{"formula": "ordered InBr0.5I0.5", "sg": "Amm2", "case": "Cl_Br defect, site fraction 1/6", "xc": "revPBE", "remark": "doubtful: it relaxed to a cell whose proportions differ from the given one's by over 8%", "substitution energy E_sub [eV]": -0.20}
{"formula": "WS2", "sg": "P63/mmc", "case": "sheet, 1 layer", "xc": "hybrid DFT (HSE06)", "ionisation energy [eV]": 6.06, "lab value": "WS2 (R3m): ionisation energy = 5.74 eV (film, 1 layer)"}
{"formula": "zirconium silicon sulfide", "sg": "P4/nmm", "xc": "DFT (r2SCAN)", "volume [Å3/atom]": 17.1, "lab value": "volume = 16.86 Å³/atom (diffraction)"}
{"formula": "fcc titanium(001) surface", "case": "12.3-Å-thick slab", "xc": "DFT-PBEsol", "E_surf [J/m^2]": 1.80, "lab value": "Ti (P63/mmc): mean surface energy = 1.7 J/m²"}